DFT results

layered lithium cobalt oxide, on the r2SCAN+U structure
functional: DD-RSH-CAM
theoretical least direct gap: 6.90 eV

UB4 (P4/mbm)
functional: GGA-PBE
net moment: 0.00 μB per atom

MgCr2O4 (magnesium chromite) (Cmcm)
functional: revPBE
volume: 9.7 Å³ per atom
measured: MgCr2O4 (Fd-3m): volume 10.32 Å³/atom (293 K, diffraction)

Ba3Ta2Se9 (P21/c), on the r2SCAN+rVV10 structure
functional: GLLB-SC
theoretical band gap: 2.15 eV
measured: band gap 1.6 eV (monoclinic Ba3TM2Se9 type, powder, 298 K, UV-vis diffuse reflectance)

B3 beryllium selenide
functional: vdW-DF-cx
lattice constant a: 5.165 Å
measured: a = 5.11 Å (zincblende)

Co2Al5 (P63/mmc)
functional: B3LYP
lattice constant a: 7.652 Å
lattice constant c: 7.578 Å
measured: a = 7.672, c = 7.609 Å (Co2Al5 type, hP28)

B1 magnesium oxide
functional: rVV10
remark: without LO-TO splitting
top optical phonon: 369 cm⁻¹
measured: highest zone-centre phonon 396 cm⁻¹ (rocksalt, single crystal, 300 K, infrared spectroscopic ellipsometry)

Ca2ZnSi2O7 (P-421m)
functional: r²SCAN0
static permittivity: 10.2
measured: static permittivity 11 (polycrystal, microwave measurement)

In4Se3 (tetraindium triselenide) (Pnnm)
functional: r²SCAN+rVV10
cohesive energy: 3.22 eV per atom

rock-salt KCl (Fm-3m)
functional: AM05
TO phonon at Γ: 123 cm⁻¹
measured: zone-centre TO phonon 144 cm⁻¹ (298 K, infrared absorption)

honeycomb sodium iridate
functional: MS2
net moment: 0.17 μB per atom

Ba6Al4(B6O13)(B6O14)(BO3)2 (P-1), on the r2SCAN structure
functional: CAM-B3LYP
theoretical band gap: 9.40 eV

fluorite-type praseodymium dihydride
functional: HSE
energy of formation: -0.71 eV per atom
measured: formation enthalpy -200 kJ/mol, or -0.691 eV/atom (single crystal, 298 K)

Fe2(SeO3)3 (ferric selenite) (P63/m)
functional: PBE0
spin moment of Fe: 3.99 μB

Fe3C-type Pd3Si
functional: HSE
energy of formation: -0.74 eV per atom
measured: formation enthalpy -253 kJ/mol (298 K)

Pd2In3 (P-3m1)
functional: SCAN
volume: 19.7 Å³ per atom